Calculated properties

* tetragonal MgO in P4$_{2}$/mnm, +1% uniaxial strain parallel to [001]: rigid-ion Morse (force field) volume per atom 12.6 Å3/atom; vs experiment: unstrained MgO (Fm-3m): volume = 9.34 Å³/atom (diffraction)
* GeSi2O6 in C2, -1.5% biaxial strain in the (001) plane: PBE+D3 electron effective mass 0.53 m₀
* orthorhombic GaAlO$_{3}$ in Pnma: GGA-PBEsol density ρ 5.424 g cm⁻³, mean nearest-neighbour distance 1.893 Å, a 4.965 Å, unit-cell parameter b 7.336 Å, c 4.865 Å, shortest Ga–X distance (X any atom) 1.909 Å
* trigonal CaZn$_{2}$O$_{3}$ in P3m1: SevenNet-0 (machine-learned potential) volume per atom 14.1 Å3/atom
* SnGeRhVTe$_{6}$, ultrathin sheet: GGA-PBE (remark: doubtful) work function Φ 4.75 eV
* monoclinic TaNb$_{2}$V$_{3}$N$_{6}$ in Pm, -1% uniaxial strain parallel to [010]: GGA-PBEsol longest center-to-vertex distance in the Nb coordination polyhedron 2.229 Å, average Poisson strain 0.226 %
* trigonal Al$_{3}$AsP$_{2}$ in P3m1: LDA directionally averaged hole effective mass (harmonic mean) 0.311 m₀, shear modulus (VRH average) 47.06 GPa, Young's modulus (Voigt–Reuss–Hill average) 118.9 GPa, elastic stiffness c11 155.6 GPa, elastic stiffness c12 52.60 GPa
* Mo4S2SeTe5 in P3m1: LDA volume per atom 21.8 Å3/atom
* Fe3Co3PtNi5 in Pm, +1.2% uniaxial strain along [001]: EAM (force field) volume per atom 11.3 Å3/atom
* trigonal Sc$_{2}$YN$_{3}$ in P-3m1: SevenNet-l3i5 (machine-learned potential) shear modulus (VRH average) 121.4 GPa, Young's modulus (Voigt–Reuss–Hill average) 295.7 GPa, elastic stiffness c11 336.9 GPa, elastic stiffness c12 96.60 GPa, elastic stiffness c13 89.54 GPa, elastic stiffness c33 348.9 GPa
* orthorhombic CsPbBr$_{2}$I in Imma, Imma atomic arrangement: GGA-PBEsol volume per atom 43.1 Å3/atom
* FeMn2Ni in P2/m: GGA-PBEsol (remark: doubtful) mean Mn-site bond distance (CN = 12) 2.467 Å
* tetragonal Ti$_{2}$CN in P4/mmm: GGA-PBE density ρ 5.126 g cm⁻³, mean nearest-neighbour distance 2.144 Å, a 3.032 Å, c 4.290 Å, mean Ti-site bond distance (CN = 6) 2.144 Å
* CuAu-ordered In$_{0.5}$Ga$_{0.5}$Sb, ε$_{biax}$ = +1% in the (001) plane: PET-OMAD-S+D3(BJ) (machine-learned potential) elastic strain energy 1.205 meV per atom, average in-plane normal stress (+ tensile, − compressive) 0.613 GPa
* rhombohedral Li$_{2}$Sb$_{2}$O$_{3}$Te$_{3}$ in R3: GGA-PBE electronic density of states near the Fermi level (within about 0.2 eV) 0.100 states/eV per atom
* zinc-blende CdTe in F-43m, -1% uniaxial strain parallel to [111]: WC elastic strain energy 0.566 meV per atom, tension-positive uniaxial stress -0.494 GPa
* hexagonal Ga$_{3}$PAs$_{2}$ in P6$_{3}$mc: PET-MAD-S 1.6+D3(BJ) (machine-learned potential) energy relative to the P3m1 ordering with 17% unlike pairs 1.503 meV per atom
* CuAsSe2 in P-4m2: GGA-PBEsol volume per atom 22.3 Å3/atom
* Ta4NbCr3C4 in Pm: MACE-MPA-0 (machine-learned potential) formation enthalpy -0.37 eV/atom
* monoclinic InCu$_{7}$O$_{4}$ in C2/m, +1% uniaxial strain parallel to [001]: GGA-PBE directionally averaged hole effective mass (harmonic mean) 1.521 m₀, elastic strain energy 0.101 meV per atom, tension-positive uniaxial stress 0.211 GPa
* LiMg6MnO8 in P4/mmm, +2% biaxial strain in the (100) plane: GGA-PBEsol (remark: doubtful: the average over energy may be far from the value at the Fermi level itself, and can even change the other way) spin polarisation near the Fermi level 56.92 %
* MgZrAs2 in R-3m: GGA-PBE volume per atom 21.4 Å3/atom
* tetragonal NaLiAsPN$_{4}$ in I-4, +1.5% strain along [001], no Poisson relaxation: GGA-PBEsol elastic strain energy 0.834 meV per atom, tension-positive uniaxial stress 1.912 GPa
* trigonal Ag$_{2}$BaMgP$_{2}$O$_{8}$ in P-3m1: SevenNet-0+D3(BJ) (machine-learned potential) shear modulus (VRH average) 33.59 GPa, Young's modulus (Voigt–Reuss–Hill average) 90.24 GPa, elastic stiffness c11 163.1 GPa, elastic stiffness c12 81.54 GPa, elastic stiffness c13 63.43 GPa, elastic stiffness c33 130.7 GPa